{"compound": "YPd2Mg3", "space_group": "P6/mmm", "method": "optB86b-vdW", "volume [Å³ per atom]": 19.8}
{"compound": "tetra-auricupride (AuCu)", "system": "-4.5% biaxial strain in the (100) plane", "method": "GGA-PBEsol", "volume [Å³ per atom]": 14.0, "measured": "unstrained AuCu (P4/mmm): volume = 14.39 Å³/atom (diffraction)"}
{"compound": "Ac2HfN2S2", "space_group": "I4/mmm, no. 139", "method": "revTPSS", "volume [Å³ per atom]": 20.0}
{"compound": "MgCdScN", "space_group": "R3m", "method": "GGA-PBEsol", "volume [Å³ per atom]": 16.9}
{"compound": "BaTiAs2O8", "space_group": "P-3, no. 147", "system": "+4.5% biaxial strain in the (0001) plane", "method": "HSE", "volume [Å³ per atom]": 15.4}
{"compound": "L12 Mn3Ge", "space_group": "Pm-3m", "method": "PET-OMat-S (machine-learned potential)", "volume [Å³ per atom]": 12.2}
{"compound": "vanadium(II) selenide", "space_group": "Cmcm, no. 63", "method": "mBEEF", "volume [Å³ per atom]": 18.4, "measured": "VSe (P63/mmc): volume = 16.59 Å³/atom (diffraction)"}
{"compound": "Si2CGe", "space_group": "Cmm2, no. 35", "system": "+3% uniaxial strain along [001]", "method": "r²SCAN", "volume [Å³ per atom]": 15.3}
{"compound": "In5AsAlP7", "space_group": "R3m, no. 160", "system": "-2% biaxial strain in the (0001) plane", "method": "r²SCAN", "volume [Å³ per atom]": 23.8}
{"compound": "ordered Ga0.6Al0.4As", "space_group": "I-4m2, no. 119", "system": "+3% uniaxial strain along [100]", "method": "GFN1-xTB (tight binding)", "volume [Å³ per atom]": 23.3}
{"compound": "KIn2TiCl6", "space_group": "R3, no. 146", "system": "-1% uniaxial strain along [1-100]", "method": "GGA-PBEsol", "volume [Å³ per atom]": 28.8}
{"compound": "Ag2HgGeO4", "space_group": "Ama2", "method": "r²SCAN", "volume [Å³ per atom]": 15.3}
{"compound": "BSc3Al3Sb7", "space_group": "R3m, no. 160", "method": "SevenNet-l3i5 (machine-learned potential)", "volume [Å³ per atom]": 30.1}
{"compound": "K4WO5", "space_group": "I4, no. 79", "method": "AM05", "volume [Å³ per atom]": 18.2}
{"compound": "Ag2HgSiSe2Te2", "space_group": "Pm", "system": "-1.2% uniaxial strain along [001]", "method": "MACE-MPA-0 (machine-learned potential)", "volume [Å³ per atom]": 29.6}
{"compound": "Sr4ZnCdSn4O2S12", "space_group": "P-4", "method": "r2SCAN+rVV10", "volume [Å³ per atom]": 25.1}
{"compound": "La4Zn4Al3In", "space_group": "Pm, no. 6", "system": "-1.5% uniaxial strain along [100]", "method": "HISS", "volume [Å³ per atom]": 23.7}
{"compound": "Mg2Cd8S6TeSe3", "space_group": "Pm", "system": "at 6 GPa", "method": "GGA-PBEsol", "volume [Å³ per atom]": 23.9}
{"compound": "CdGa4P4Se", "space_group": "R3m, no. 160", "method": "r²SCAN", "volume [Å³ per atom]": 21.6}
{"compound": "Nb2Co2GaP", "space_group": "I-42d", "method": "MACE-MPA-0 (machine-learned potential)", "volume [Å³ per atom]": 15.2}
{"compound": "krypton", "space_group": "Fm-3m, no. 225", "system": "at 4.5 GPa", "method": "optB86b-vdW", "volume [Å³ per atom]": 31.4}
{"compound": "GaAlNBi", "space_group": "Pmn21", "system": "+2.4% biaxial strain in the (010) plane", "method": "r2SCAN+D3(BJ)", "volume [Å³ per atom]": 20.4}
{"compound": "La2AsPO8", "space_group": "I-4, no. 82", "method": "GGA-PBEsol", "volume [Å³ per atom]": 12.8}
{"compound": "Bi3SbSe2Te4", "space_group": "Pm", "system": "-1% biaxial strain in the (010) plane", "method": "HSE06+D3", "volume [Å³ per atom]": 31.6}
{"compound": "TiNb2Cd", "space_group": "P42/mmc, no. 131", "method": "r²SCAN", "volume [Å³ per atom]": 18.2}
{"compound": "V2Se5", "space_group": "Pmmn, no. 59", "method": "vdW-DF-C09", "volume [Å³ per atom]": 27.1}
{"compound": "In3GaAl3P7", "space_group": "R3m, no. 160", "method": "HSE", "volume [Å³ per atom]": 22.6}
{"compound": "Ca8Co", "space_group": "Fm-3m, no. 225", "method": "GGA-PBEsol", "volume [Å³ per atom]": 36.3}
{"compound": "ordered Ge0.5Si0.5O2", "space_group": "C2221, no. 20", "method": "PET-OMat-S (machine-learned potential)", "volume [Å³ per atom]": 15.3}
{"compound": "Mo15Sn2Se19", "space_group": "R-3c, no. 167", "method": "GFN1-xTB (tight binding)", "volume [Å³ per atom]": 22.5}
{"compound": "Pb3Cd3SSe5", "space_group": "P3m1, no. 156", "method": "HSE", "volume [Å³ per atom]": 25.5}
{"compound": "CoAuSn", "space_group": "I4/mmm, no. 139", "system": "at 6 GPa", "method": "r²SCAN", "volume [Å³ per atom]": 16.4}